With DFT (PBEsol), we obtain for Sr3ZnO4 (strontium zinc oxide) (Pm-3m, cubic) a G_Hill of 60.27 GPa, an isotropic Young's modulus in the Voigt–Reuss–Hill (VRH) scheme of 150.9 GPa, a c11 of 197.1 GPa, a c12 of 53.45 GPa, a c44 of 53.61 GPa and an isotropic Poisson ratio (VRH) of 0.252. Calculations on TaMoRu3Co3 (P4mm) with MACE-MPA-0 (machine-learned potential) yield a G_Hill of 117.3 GPa, an isotropic Young's modulus in the Voigt–Reuss–Hill (VRH) scheme of 304.3 GPa, a c11 of 352.7 GPa, a c12 of 184.7 GPa, a c13 of 200.3 GPa and a c33 of 375.3 GPa. With GFN1-xTB (tight binding), we obtain for ordered InP0.6As0.4 (I-4m2, tetragonal) a G_Hill of 20.06 GPa, an isotropic Young's modulus in the Voigt–Reuss–Hill (VRH) scheme of 54.28 GPa, a c11 of 93.94 GPa, a c12 of 38.86 GPa, a c13 of 52.09 GPa and a c33 of 80.16 GPa. Calculations on ordered AlP0.5As0.5 (P-4m2, tetragonal) with DFT (PBE) yield a G_Hill of 44.44 GPa, an isotropic Young's modulus in the Voigt–Reuss–Hill (VRH) scheme of 111.1 GPa, a c11 of 141.7 GPa, a c12 of 27.17 GPa and a c13 of 53.60 GPa. Calculations on the Ti-Mo-Al compound TiMoAl4 (Amm2, orthorhombic) with PET-OMAD-S (machine-learned potential) yield a G_Hill of 74.53 GPa and an isotropic Young's modulus in the Voigt–Reuss–Hill (VRH) scheme of 185.4 GPa. With DFT (PBEsol), we obtain for Sc2InAlN4 (scandium indium aluminum nitride) (C2/m, monoclinic) a G_Hill of 130.8 GPa, an isotropic Young's modulus in the Voigt–Reuss–Hill (VRH) scheme of 323.4 GPa, an isotropic Poisson ratio (VRH) of 0.236, a longitudinal sound speed in the polycrystalline material of 8.328 km/s and a shear sound speed (polycrystalline) of 4.894 km/s. Calculations on ordered In0.25Ga0.75S (P3m1, trigonal) with PET-MAD-S 1.6+D3(BJ) (machine-learned potential) yield a G_Hill of 21.37 GPa, an isotropic Young's modulus in the Voigt–Reuss–Hill (VRH) scheme of 53.89 GPa, a c11 of 107.8 GPa, a c12 of 35.43 GPa, a c13 of 12.79 GPa and a c33 of 43.24 GPa. With DFT (PBE), we obtain for Sc2GaN3 (scandium gallium nitride) (P-3m1, trigonal) (at the lattice parameters of Sc2AlN3) a G_Hill of 127.0 GPa, an isotropic Young's modulus in the Voigt–Reuss–Hill (VRH) scheme of 322.9 GPa, a c11 of 451.7 GPa, a c12 of 149.6 GPa and a c13 of 115.6 GPa. With GFN1-xTB (tight binding), we obtain for Cu (copper) a G_Hill of 17.68 GPa, an isotropic Young's modulus in the Voigt–Reuss–Hill (VRH) scheme of 49.04 GPa, a c11 of 86.32 GPa, a c12 of 65.28 GPa, a c44 of 25.03 GPa and an isotropic Poisson ratio (VRH) of 0.387. As measured, it has a shear modulus of 45.5 GPa (polycrystal, 291 K, worked, oscillation method), a Young's modulus of 123 GPa (approximate), a C11 of 170 GPa (single crystal, 300 K, ultrasonic pulse-echo), a C12 of 123 GPa (fcc, single crystal, 298 K), a C44 of 75.7 GPa (fcc) and a Poisson's ratio of 0.34 (isotropic). Calculations on Janus SnSSe with PET-OMat-S+D3(BJ) (machine-learned potential) yield a G_Hill of 19.90 GPa, an isotropic Young's modulus in the Voigt–Reuss–Hill (VRH) scheme of 50.23 GPa, a c11 of 112.8 GPa, a c12 of 31.56 GPa, a c13 of 16.43 GPa and a c33 of 30.31 GPa. Calculations on Nb3N2 (R-3m) with PET-MAD-S 1.6 (machine-learned potential) yield a G_Hill of 64.01 GPa, an isotropic Young's modulus in the Voigt–Reuss–Hill (VRH) scheme of 175.8 GPa, a c11 of 332.3 GPa, a c12 of 139.1 GPa, a c13 of 205.6 GPa and a c33 of 329.6 GPa. With DFT (PBEsol), we obtain for CsTlAs2F12 (P-1, triclinic) a G_Hill of 6.28 GPa, an isotropic Young's modulus in the Voigt–Reuss–Hill (VRH) scheme of 16.77 GPa, an isotropic Poisson ratio (VRH) of 0.337, a longitudinal sound speed in the polycrystalline material of 2.362 km/s and a shear sound speed (polycrystalline) of 1.173 km/s. With PET-OMat-S (machine-learned potential), we obtain for In2YAlN4 (Pm) a G_Hill of 51.22 GPa and an isotropic Young's modulus in the Voigt–Reuss–Hill (VRH) scheme of 135.3 GPa. With PET-OMat-S (machine-learned potential), we obtain for WSi4C5 (R3m, rhombohedral) a G_Hill of 131.5 GPa, an isotropic Young's modulus in the Voigt–Reuss–Hill (VRH) scheme of 327.0 GPa, a c11 of 415.9 GPa, a c12 of 135.4 GPa, a c13 of 78.99 GPa and a c33 of 494.6 GPa. With PET-OMAD-S (machine-learned potential), we obtain for Ti4Ta3VC8 (titanium tantalum vanadium carbide) (C2/m, monoclinic) a G_Hill of 164.7 GPa, an isotropic Young's modulus in the Voigt–Reuss–Hill (VRH) scheme of 409.4 GPa, an isotropic Poisson ratio (VRH) of 0.243, a longitudinal sound speed in the polycrystalline material of 7.341 km/s, a shear sound speed (polycrystalline) of 4.275 km/s and a Debye temperature derived from elastic moduli of 652.1 K. With PET-OMat-S (machine-learned potential), we obtain for WTeO6 (P4/mmm) a G_Hill of 131.2 GPa, an isotropic Young's modulus in the Voigt–Reuss–Hill (VRH) scheme of 317.4 GPa, a c11 of 562.1 GPa, a c12 of -4.69 GPa, a c13 of -2.34 GPa and a c33 of 533.2 GPa. With MACE-MPA-0 (machine-learned potential), we obtain for Ga3ScO6 (gallium scandium oxide) (R3, rhombohedral) a G_Hill of 74.68 GPa, an isotropic Young's modulus in the Voigt–Reuss–Hill (VRH) scheme of 197.0 GPa, a c11 of 317.4 GPa, a c12 of 155.6 GPa, a c13 of 108.8 GPa and a c33 of 265.7 GPa. With MACE-MPA-0 (machine-learned potential), we obtain for Fe3TeO6 (R3, rhombohedral) a G_Hill of 40.34 GPa, an isotropic Young's modulus in the Voigt–Reuss–Hill (VRH) scheme of 104.7 GPa, a c11 of 137.0 GPa, a c12 of 56.34 GPa, a c13 of 55.43 GPa and a c33 of 172.6 GPa. With SevenNet-0 (machine-learned potential), we obtain for Li4HgGeO4 (C2/m, monoclinic) a G_Hill of 37.51 GPa, an isotropic Young's modulus in the Voigt–Reuss–Hill (VRH) scheme of 95.25 GPa, an isotropic Poisson ratio (VRH) of 0.270, a longitudinal sound speed in the polycrystalline material of 4.702 km/s, a shear sound speed (polycrystalline) of 2.640 km/s and a Debye temperature derived from elastic moduli of 390.2 K. With MACE-MPA-0 (machine-learned potential), we obtain for Ga5NP4 (R3m) a G_Hill of 39.03 GPa, an isotropic Young's modulus in the Voigt–Reuss–Hill (VRH) scheme of 101.1 GPa, a c11 of 134.5 GPa, a c12 of 58.94 GPa, a c13 of 47.86 GPa and a c33 of 160.3 GPa. With PET-OMat-S (machine-learned potential), we obtain for ScSe (scandium monoselenide) (Fm-3m, cubic) (at the lattice parameters of YSe) a G_Hill of 18.99 GPa, an isotropic Young's modulus in the Voigt–Reuss–Hill (VRH) scheme of 48.98 GPa, a c11 of 78.29 GPa, a c12 of 19.11 GPa, a c44 of 14.00 GPa and an isotropic Poisson ratio (VRH) of 0.290. Calculations on Ga2Al3As4Bi (R3m) with SevenNet-0 (machine-learned potential) yield a G_Hill of 23.58 GPa, an isotropic Young's modulus in the Voigt–Reuss–Hill (VRH) scheme of 62.05 GPa, a c11 of 90.50 GPa, a c12 of 40.53 GPa, a c13 of 36.05 GPa and a c33 of 97.86 GPa. With PET-OMat-S (machine-learned potential), we obtain for Fe3CoB4 (iron cobalt boride) (Pm, monoclinic) a G_Hill of 144.1 GPa, an isotropic Young's modulus in the Voigt–Reuss–Hill (VRH) scheme of 365.5 GPa, an isotropic Poisson ratio (VRH) of 0.268, a longitudinal sound speed in the polycrystalline material of 8.013 km/s, a shear sound speed (polycrystalline) of 4.513 km/s and a Debye temperature derived from elastic moduli of 750.2 K. Calculations on the Ti-Mn-Ir compound Ti2MnIr (P4/mmm, tetragonal) with DFT (PBE) yield a G_Hill of 100.5 GPa, an isotropic Young's modulus in the Voigt–Reuss–Hill (VRH) scheme of 260.2 GPa, a c11 of 388.7 GPa, a c12 of 116.0 GPa, a c13 of 125.0 GPa and a c33 of 392.6 GPa.